Computed values

2H-MoSe2 (P63/mmc) by HSE => computed band gap E_g 1.96 eV; vs experimental value: band gap 1.1 eV (indirect)
CeB6 (Pm-3m) by MS2 (remark: in its own antiferromagnetic order) => magnetization M 0.00 μ_B/atom
Ta4AlC3 MAX phase by PBE0 => cell volume per atom 12.7 Å³/atom; vs experimental value: volume 12.64 Å³/atom (293 K, diffraction)
calciotantite (CaTa4O11) by HSE (remark: of the electrons alone, at long wavelengths) => index of refraction 2.09, Δn 0.0543
lacunar spinel GaV4Se8 (F-43m) by revTPSS => magnetization M 0.38 μ_B/atom; vs experimental value: GaV4Se8 (rhombohedral distorted lacunar spinel, R3m): saturation moment per atom 0.06538 μB (1.8 K, SQUID magnetometry)
CsLu7S11 (Cmce) by RPBE => unit cell dimension a 15.632 Å, length of lattice vector b 13.580 Å, unit cell dimension c 19.122 Å; vs experimental value: a = 15.228, b = 13.357, c = 18.777 Å (293 K, diffraction, on the paper's own axes)
samarium scandate (Pnma) by RPBE => static dielectric constant κ 30.5; vs experimental value: static permittivity 24 (capacitance at room temperature)
RbY(TeO3)2 (Pnma) by BEEF-vdW => unit cell dimension a 14.149 Å, length of lattice vector b 6.125 Å, unit cell dimension c 9.146 Å; vs experimental value: a = 13.728, b = 6.041, c = 8.632 Å (298 K, diffraction, on the paper's own axes)